r²SCAN gives TiS₂ [No. 164] a net spin moment of 0.00 μB/atom.

r2SCANh predicts that BiScO₄ [No. 13] has a net spin moment of 0.00 μB/atom.

r2SCAN+rVV10 predicts that Sc3Ge [P42/n] (remark: the magnetic order is undecided) has a net spin moment of 0.36 μB/atom.

r2SCAN+U+rVV10 predicts that GaVO₄ [No. 63] has a net spin moment of 0.00 μB/atom.

r2SCANh predicts that Ca₈In₁₆O₃₁Se [No. 160] has a net spin moment of 0.00 μB/atom.

r2SCAN+U predicts that Sr₂CoMoO₆ [No. 12] has a net spin moment of 0.00 μB/atom.

r²SCAN gives PdAu2Ga3 [Pmc21] a net spin moment of 0.00 μB/atom.

r²SCAN gives CuTi₇(CO₃)₁₆ [No. 2] (remark: the magnetic order is undecided) a net spin moment of 0.04 μB/atom.

r²SCAN predicts that Pt₂GeBi₃ [No. 4] has a net spin moment of 0.00 μB/atom.

r²SCAN gives Zr₄InGe₇ [No. 119] a net spin moment of 0.00 μB/atom.

r2SCANh predicts that Ca₇ZnGe₁₆O₄₀ [No. 8] has a net spin moment of 0.00 μB/atom.

r2SCAN+rVV10 predicts that ordered MgTe₀.₇₅S₀.₂₅ [No. 31] has a net spin moment of 0.00 μB/atom.

r²SCAN predicts that W7Mo [P4/mmm] has a net spin moment of 0.00 μB/atom.

r²SCAN gives Cu2ZnSnTe3Se [P1] a net spin moment of 0.00 μB/atom.

r2SCAN+rVV10 predicts that In4SbP3 [Amm2] has a net spin moment of 0.00 μB/atom.

optB86b-vdW gives Fe2P-type Pt₂Ge a net spin moment of 0.00 μB/atom.

r2SCAN+U gives cubic CsMnF₃ a net spin moment of 0.00 μB/atom.

r2SCAN+D4 predicts that ordered SbTe₀.₅S₂.₅ [No. 63] has a net spin moment of 0.00 μB/atom.

r²SCAN gives antiperovskite Co₃CuN a net spin moment of 0.98 μB/atom.

r²SCAN predicts that Ca7Zr4VO16 [Cm] (remark: the magnetic order is undecided) has a net spin moment of 0.11 μB/atom.

vdW-DF3-opt2 gives Mg₄TeSe₂S [No. 115] a net spin moment of 0.00 μB/atom.

Experiment gives LaCoPO (P4/nmm) a saturation moment per atom of 0.075 μB (1111-type tetragonal, powder, 5 K, SQUID dc magnetization). r²SCAN predicts that LaCoPO [No. 129] (remark: the magnetic order is undecided) has a net spin moment of 0.14 μB/atom.

r²SCAN gives Pr₃Au₅In [No. 31] (remark: 4f moments left out) a net spin moment of 0.00 μB/atom.

r²SCAN predicts that ordered Mg₀.₅Zn₀.₅O [No. 26] has a net spin moment of 0.00 μB/atom.

r2SCANh predicts that Y₃NTe₃ [No. 14] has a net spin moment of 0.00 μB/atom.

r²SCAN predicts that HfPd7P2 [I4/mmm] has a net spin moment of 0.00 μB/atom.

r2SCAN+rVV10 gives 1T-VS2 [P-3m1] (remark: the magnetic order is undecided) a net spin moment of 0.33 μB/atom.

r2SCAN+rVV10 gives Mg₃Ni₂Al₉ [No. 71] a net spin moment of 0.00 μB/atom.

r2SCAN+U predicts that FeVO4 [Cmcm] has a net spin moment of 0.00 μB/atom.

HSE06 gives ordered In₀.₅Ga₀.₅N [No. 122] a net spin moment of 0.00 μB/atom.

r2SCAN+U+rVV10 gives Mn7As10O18Cl8 [P-1] (remark: the magnetic order is undecided) a net spin moment of 0.12 μB/atom.

r²SCAN gives Sr₄LaSe₅ [No. 139] a net spin moment of 0.00 μB/atom.